Simulation summary

GGA-PBEsol run on ZnBiTe (Pmn21, #31) finished: lowest Γ-point phonon frequency excluding acoustic modes (imaginary reported as negative) = 20.86 cm⁻¹
r2SCAN meta-GGA run on MgPd5Al4 (P4/mmm, #123) finished: ρ(300 K) = 8.2 μΩ-cm
MS0 run on NbZr2TiN2 (Amm2, #38) finished: mean density of states in a window of roughly ±0.2 eV centred on EF = 0.445 states/eV per atom
SOGGA run on YSc2InN4 (P4/mmm, #123), +1% equibiaxial strain in (001) finished: V/N = 12.5 Å3/atom
LDA+SOC run on BaTaO3 (Pm-3m, #221), using the BaScO3 cell parameters finished: mean density of states in a window of roughly ±0.2 eV centred on EF = 0.235 states/eV per atom
r2SCAN meta-GGA run on CaMn2Sb2 (P21/m, #11) (remark: doubtful: it relaxed to a cell whose proportions differ from the given one's by over 8%) finished: mean density of states in a window of roughly ±0.2 eV centred on EF = 0.347 states/eV per atom, spin polarization ratio near the Fermi energy = 43.47 %, maximum spin magnetic moment on a single atom = 4.274 Bohr magnetons; vs measured: CaMn2Sb2 (P-3m1): ordered moment 3.4 μB (for Mn, neutron diffraction)
PBEsol+DMFT run on SrMo2Si2C (P4/mmm, #123) finished: largest screened d-shell local moment in the paramagnetic phase = 0.179 Bohr magnetons, highest instantaneous on-site magnetic moment of the d electrons = 1.725 Bohr magnetons, quasiparticle mass renormalization = 1.149
r2SCAN meta-GGA run on Ge (I4/mmm) finished: mass density = 6.454 g/cm3, average nearest-neighbor distance = 2.907 Å, cell length a = 3.499 Å, c lattice constant = 3.052 Å, mean distance between the germanium site and the 10 closest atoms = 2.936 Å; vs measured: Ge (Fd-3m): density 5.4 g/cm³ (single crystal, 298 K)
r2SCAN meta-GGA run on CsRbHOI (Cm, #8) (remark: doubtful) finished: orientationally averaged effective hole mass (harmonic average) = 2.911 m0
r2SCAN meta-GGA run on TiAu3 (R-3m, #166) finished: magnetic moment = 0.50 Bohr magnetons per atom
GGA-PBEsol run on CdPO2Cl (P21/m, #11) finished: E_f = -1.31 eV/atom
GGA-PBEsol run on TaPt2 (Immm, #71), at a pressure of 3 GPa finished: lowest Γ-point phonon frequency excluding acoustic modes (imaginary reported as negative) = 112.2 cm⁻¹
GGA-PBEsol run on InAg6Al (P-6m2, #187) (remark: without LO-TO splitting) finished: top zone-centre optical mode = 197 cm⁻¹
HSE06 hybrid DFT run on Ag3VS3Se (R3m, #160) finished: E_f = -0.48 eV/atom
GGA-PBEsol run on In4AlAs2NSb2 (Cm) finished: E_f = -0.04 eV/atom
r2SCAN meta-GGA run on hafnium oxide (HfO2) (Pca21, #29), -1.5% axial strain in the [001] direction finished: largest O–ligand distance in the first coordination shell = 2.223 Å, mean strain normal to the load axis = 0.332 %
MS0 run on LaMnAsO6 (P312, #149) finished: orientationally averaged effective hole mass (harmonic average) = 2.473 m0, maximum spin magnetic moment on a single atom = 2.702 Bohr magnetons
r2SCAN meta-GGA run on Sc3Sn (P63/mmc, #194) finished: mass density = 4.618 g/cm3, average nearest-neighbor distance = 3.140 Å, cell length a = 6.421 Å, c lattice constant = 5.107 Å, mean distance between the scandium site and the 12 closest atoms = 3.186 Å
MACE-MPA-0 (machine-learned potential) run on KRbTl2O2 (Cm, #8) finished: incompressibility = 21 GPa
DFT-LDA run on CrPt (P4/mmm, #123) (remark: not the ground state) finished: mean density of states in a window of roughly ±0.2 eV centred on EF = 1.320 states/eV per atom, average vF = 3.097 10⁵ m/s, spin polarization ratio near the Fermi energy = 6.55 %, maximum spin magnetic moment on a single atom = 0.179 Bohr magnetons; vs measured: CrPt (CuAuI type, P4/mmm): ordered moment 2.24 μB (for Cr, 300 K, atomically ordered)
PET-OMat-S (machine-learned potential) run on Ti6IrBi (Pm-3, #200), +1.5% equibiaxial strain in (001) finished: lowest Γ-point phonon frequency excluding acoustic modes (imaginary reported as negative) = 90.53 cm⁻¹
HSE06 hybrid DFT run on Ta4Cr3 (I4/mmm, #139) (remark: without LO-TO splitting) finished: top zone-centre optical mode = 309 cm⁻¹
HSE06 hybrid DFT run on ZrIn2Ga (I4/mmm, #139) finished: mean density of states in a window of roughly ±0.2 eV centred on EF = 0.246 states/eV per atom, average vF = 8.618 10⁵ m/s, VRH shear modulus G = 65.36 GPa, polycrystalline Young's modulus (Hill) = 158.9 GPa, C11 = 162.8 GPa, C12 = 86.30 GPa
DD-r2SCANH run on GaPbIO6 (P312, #149), +0.5% equibiaxial strain in (0001) finished: calculated direct gap Eg,dir = 4.357 eV